Computed values

compound & symmetry & case & expt. & theory & remark & result \\
\hline
Sr2SnPbO6 & P4/mmm, no. 123 & - & - & DFT (PBE) & - & lowest q = 0 optical phonon frequency ν_opt (minus sign if imaginary) -73.23 1/cm \\
WTi3O8 & P2/m, no. 10 & - & - & PET-MAD-S 1.6 (machine-learned potential) & - & bulk elastic modulus 223 GPa \\
Ca2HfTeO6 & C2/m, no. 12 & - & - & SevenNet-l3i5 (machine-learned potential) & - & V/N 13.7 Å³/atom \\
Sn5SiC6 & P31m, no. 157 & - & - & AM05 & doubtful: it includes the strain energy of another functional's geometry & ΔH_f 0.64 eV per atom \\
CaBAs & C2/m, no. 12 & - & - & r2SCAN meta-GGA & - & average DOS within approximately ±0.2 eV of the Fermi level 0.706 states/eV per atom \\
Cd3Se2Te & Cmc21, no. 36 & biaxially strained by +2% in the (010) plane, cell otherwise fixed & - & bond-order (force field) & - & elastic strain energy 7.757 meV/atom; ⟨σ_∥⟩ (tension positive) 1.986 GPa \\
insoluble anhydrite (CaSO4) & - & under biaxial strain of -0.8% in the (001) plane & - & DFT (PBEsol) & - & directionally averaged hole effective mass (harmonic mean) 3.441 m_0; elastic strain energy 1.177 meV/atom; ⟨σ_∥⟩ (tension positive) -1.380 GPa \\
SiGe7 & P-43m & - & - & DFT (PBE) & doubtful: the gap is so narrow that the bands may be crossed or inverted & calculated bandgap 0.02 eV \\
Pt2Ni2GeSi3 & Pm, no. 6 & - & - & DFT-LDA & - & average DOS within approximately ±0.2 eV of the Fermi level 0.340 states/eV per atom \\
WMoS6 & P4/mmm & - & - & PET-MAD-S 1.6 (machine-learned potential) & - & bulk elastic modulus 111 GPa \\
WHfS3Te & P3m1, no. 156 & external pressure of 1 GPa & - & PBE+D3(BJ) & - & calculated bandgap 0.00 eV \\
ordered Hf0.75Ti0.25O2 & Immm, no. 71 & under biaxial strain of +1.5% in the (001) plane & - & DFT (PBEsol) & doubtful & elastic strain energy 9.334 meV/atom \\
Ta2NiS5 & Cmcm, no. 63 & biaxially strained by +1% in the (010) plane, cell otherwise fixed & - & PET-OMAD-S+D3(BJ) (machine-learned potential) & - & lowest q = 0 optical phonon frequency ν_opt (minus sign if imaginary) 42.14 1/cm \\
LaNdH6 & R-3m, no. 166 & - & - & PET-OMat-S (machine-learned potential) & - & lowest q = 0 optical phonon frequency ν_opt (minus sign if imaginary) 56.11 1/cm \\
body-centered tetragonal ZnO & - & - & ZnO (P63mc): band gap 3.37 eV (powder, 10 K, photoluminescence) & GW (G0W0@PBE) & - & calculated minimum direct band gap 1.750 eV \\
Mg6SeTe5 & P-3m1, no. 164 & - & - & DFT (PBE) & - & directionally averaged hole effective mass (harmonic mean) 0.333 m_0 \\
TiSi2C3 & I-4m2, no. 119 & under biaxial strain of -1% in the (001) plane & - & DFT (PBE) & - & elastic strain energy 2.435 meV/atom; ⟨σ_∥⟩ (tension positive) -3.468 GPa \\
Ag2Ge2O3 & R-3m, no. 166 & external pressure of 1.5 GPa & - & PET-OMAD-S (machine-learned potential) & - & lowest q = 0 optical phonon frequency ν_opt (minus sign if imaginary) -147.2 1/cm \\
Ga8Te2Se3S3 & P3m1, no. 156 & - & - & PBE+D3(BJ) & - & electron band mass 0.13 m_0 \\
NaLaMn2O6 & P4/mmm, no. 123 & ferromagnetic (001) sheets with alternating magnetization & - & DFT (PBE) & - & largest single-site spin moment (m_max) 2.659 μB \\
FePd & R-3m, no. 166 & NM calculation & - & DFT (PBEsol) & - & average DOS within approximately ±0.4 eV of the Fermi level 2.039 states/eV per atom \\
BaPd2P2 & P4/mmm & on the lattice of BaPd2As2 & - & revPBE & - & average DOS within approximately ±0.2 eV of the Fermi level 0.228 states/eV per atom \\
Na2PO8I & P3, no. 143 & - & - & SevenNet-0 (machine-learned potential) & - & V/N 28.4 Å³/atom \\
HfZr2TiSi8 & Amm2, no. 38 & - & - & PET-OMAD-S (machine-learned potential) & - & ΔH_f -0.71 eV per atom \\
Cu2InAlO4 & P-3m1, no. 164 & - & - & r²SCAN+rVV10 & - & lowest q = 0 optical phonon frequency ν_opt (minus sign if imaginary) 50.97 1/cm \\
TiSi2N4 & I-42d & - & - & MACE-MPA-0 (machine-learned potential) & - & V/N 10.8 Å³/atom \\
B2 NiAl & - & - & volume 11.96 Å³/atom (diffraction) & CHGNet 0.3.0 (machine-learned potential) & - & V/N 12.0 Å³/atom \\
Al3PAsSb & Imm2 & - & - & DFT-LDA & - & V/N 23.4 Å³/atom \\
Fe2Co3Pt7Cu2 & P4mm & - & - & EAM (force field) & - & V/N 12.9 Å³/atom \\
Sc2CuS4 & I4/mmm & - & - & DFT (PBEsol) & - & density 3.689 g/cm^3; average nearest-neighbor distance 2.316 angstrom; a-axis lattice constant 4.315 angstrom; c lattice constant 13.62 angstrom; mean distance between the scandium site and the 9 closest atoms 2.918 angstrom \\
SnSi5C6 & P3m1 & - & - & DFT (PBEsol) & - & a-axis lattice constant 3.158 angstrom; c lattice constant 15.59 angstrom; density 4.084 g/cm^3; average nearest-neighbor distance 1.898 angstrom \\
In2GaP3 & C2221, no. 20 & - & - & DFT-LDA & - & directionally averaged hole effective mass (harmonic mean) 0.174 m_0 \\